Calculated properties

Q: What does PBEsol give for wurtzite LiF in P63mc (+1% biaxial strain in the (0001) plane)?
A: The E_strained − E_unstrained is 0.270 meV/atom and the average in-plane stress (tensile positive) is 0.630 GPa.

Task: estimate the PBEsol result for tantalum monoboride (TaB) in Fm-3m, cubic.
Answer: V/N 12 Å³ per atom
In experiments on TaB (Cmcm), the volume is 11.21 Å³/atom (diffraction).

Q: What does TPSS give for quartz (silicon dioxide) in P3₂21, trigonal (remark: doubtful: it includes the strain energy of another functional's geometry)?
A: The E_form is -2.9 eV atom⁻¹.
As measured, it has a formation enthalpy of -910.7 kJ/mol, or -3.146 eV/atom (alpha quartz, single crystal, 298.15 K).

Q: What does rev-vdW-DF2 give for Ga₃B₃N₅As in P3m1, trigonal ((0001)-plane biaxial strain: +0.75%)?
A: The density of electronic states g(E) within roughly 0.4 eV on either side of the Fermi level is 0.126 states/eV per atom, the E_strained − E_unstrained is 1.382 meV/atom and the average in-plane stress (tensile positive) is 3.163 GPa.

Q: What does r2SCAN give for InGaNAs in R3m, rhombohedral?
A: The density of electronic states g(E) within roughly 0.2 eV on either side of the Fermi level is 0.085 states/eV per atom.

Task: estimate the r2SCAN result for alpha-quartz GeO2 in P3121 (remark: doubtful: it includes the strain energy of another functional's geometry).
Answer: energy per atom referenced to the P41212 structure -13.78 meV/atom

Task: estimate the MACE-MPA-0 (machine-learned potential) result for Bi₂ScAlO₆ in R3, rhombohedral.
Answer: Hill-averaged shear modulus GH 50.66 GPa, polycrystalline Young's modulus (Hill) 128.8 GPa, C11 210.2 GPa, C12 92.83 GPa, C13 30.17 GPa and C33 148.9 GPa

Task: estimate the PET-OMat-S (machine-learned potential) result for Pt5Al3 in Pbam (-1.2% biaxial strain in the (001) plane).
Answer: V/N 15 Å³ per atom

Q: What does PBE give for Ce₃HfO₈ in P4/mmm, tetragonal (P = 4.5 GPa)?
A: The volume strain εV is -2.217 %.

Task: estimate the PET-OMAD-S (machine-learned potential) result for Zn5S4Te in I-4m2 (+1.5% biaxial strain in the (001) plane, other dimensions held).
Answer: E_strained − E_unstrained 4.337 meV/atom and average in-plane stress (tensile positive) 2.142 GPa

Task: estimate the PBE result for iridium (Ir).
Answer: lattice constant a 3.866 Å, density 22.10 g cm⁻³ and mean nearest-neighbor separation 2.733 Å
Experimentally, it has a = 3.839 Å (293 K) and a density of 22.65 g/cm³ (fcc, 0 K).

Task: estimate the r2SCAN+rVV10 result for AsVSe₄ in P-6m2, hexagonal.
Answer: spin polarization P close to the Fermi level 9.89 % and largest local magnetic moment (spin contribution) 1.079 μB

Task: estimate the PBE result for Na₃HfF₈ in Cmcm, orthorhombic ((010)-plane biaxial strain: -3%).
Answer: lattice constant a 7.299 Å, lattice constant b 14.56 Å, c 6.898 Å, density 3.618 g cm⁻³, mean nearest-neighbor separation 2.075 Å and minimum distance from Hf to its nearest neighbors 1.989 Å

Task: estimate the PBE result for Li₂CuTeS₃I in Cm, monoclinic.
Answer: V/N 24 Å³ per atom

Q: What does Stillinger-Weber (force field) give for CdHg2SeTe2 in P3m1 (+3.6% shear strain between [1-100] and [11-20])?
A: The lowest zone-centre optic mode frequency (negative when imaginary) is 33.94 cm-1.

Q: What does PBEsol give for W₃Ta₄ in R3m, rhombohedral?
A: The V/N is 17 Å³ per atom.